Computed values

Task: estimate the HSE06 result for triclinic Br2H in P-1, No. 2.
Answer: computed bandgap energy 3.39 eV

Q: What does HSE06 give for rhombohedral ordered OsGe0.25Si0.75 in R3, No. 146?
A: The computed bandgap energy is 1.07 eV.

Task: estimate the DD-r²SCANH result for half-Heusler NaMgP in F-43m.
Answer: computed bandgap energy 2.87 eV

Q: What does HSE06 give for KAgNiF6 in F-43m?
A: The computed bandgap energy is 2.64 eV.

Task: estimate the HSE06 result for KSbCl6 in Fm-3m.
Answer: computed bandgap energy 3.06 eV

Task: estimate the HSE06 result for tetragonal AgI2In in I4/mcm, No. 140.
Answer: computed bandgap energy 1.16 eV

Q: What does PBE give for trigonal Cl3KRb2 in P-3m1, No. 164?
A: The computed bandgap energy is 4.88 eV.

Q: What does HSE06 give for cotunnite-type barium bromide chloride?
A: The computed bandgap energy is 5.61 eV.

Q: What does QSGW give for hexagonal NaLaS2 (sodium lanthanum sulfide) in P63mc, No. 186?
A: The computed bandgap energy is 4.67 eV.

Q: What does r2SCAN give for WReSi in Pnma (no spin)?
A: The computed bandgap energy is 0.00 eV.

Task: estimate the DD-r²SCANH with spin-orbit coupling result for tetragonal Ba2P4Sn in I-42d, No. 122.
Answer: computed bandgap energy 1.40 eV

Q: What does r2SCAN give for trigonal Bi4Cd4La in P-3m1, No. 164?
A: The computed bandgap energy is 0.00 eV.

Q: What does HSE06 give for triclinic Bi2Cl2F2O in P-1, No. 2?
A: The computed bandgap energy is 4.60 eV.

Task: estimate the HSE06 result for Na2PdF4 in P21/c.
Answer: computed bandgap energy 3.43 eV

Q: What does r²SCAN+U+rVV10 give for Cs2AgMnCl6 in Fm-3m?
A: The computed bandgap energy is 0.00 eV.

Q: What does HSE06 give for rhombohedral CsClO3 (cesium chlorate) in R3m, No. 160?
A: The computed bandgap energy is 7.20 eV.

Q: What does r2SCAN give for tetragonal GeNi2Zn2 in I4/mmm, No. 139?
A: The computed bandgap energy is 0.00 eV.

Q: What does r²SCAN+rVV10 give for AgSb2F12 in P-1?
A: The computed bandgap energy is 1.14 eV.

Q: What does r2SCAN give for rhombohedral LaWN3 (lanthanum tungsten nitride) in R3m, No. 160?
A: The computed bandgap energy is 1.00 eV.
Experimentally, LaWN3 (R3c) has a band gap of 1.2 eV (powder).

Task: estimate the r²SCAN+rVV10 result for rhombohedral Ba3P2S8 (barium orthothiophosphate) in R-3m, No. 166.
Answer: computed bandgap energy 2.04 eV

Task: estimate the r2SCAN result for monoclinic LaSb2 (lanthanum diantimonide) in C2/m, No. 12.
Answer: computed bandgap energy 0.00 eV
As measured, LaSb2 (Cmce) has a band gap of 0 eV (a metal, no gap).

Task: estimate the HSE06 result for rock-salt tantalum nitride.
Answer: computed bandgap energy 0.00 eV
As measured, it has a band gap of 0 eV (NaCl type, a metal, no gap).

Q: What does r²SCAN0 give for cubic Br6Cs2KY in Fm-3m, No. 225?
A: The computed bandgap energy is 6.59 eV.

Task: estimate the HSE06 result for monoclinic As3Cr3Cs in P21/m, No. 11.
Answer: computed bandgap energy 0.00 eV